Calculated properties

Experimentally, unstrained BaTe (Fm-3m) has a volume of 42.62 Å³/atom (diffraction).
Q: What does LAK give for NaCl-type BaTe ((110)-plane biaxial strain: +3%)?
A: The volume is 48 Å³/atom.

Task: estimate the CAM-B3LYP result for PbRuTeO6 (P312, trigonal).
Answer: calculated E_gap 5.1 eV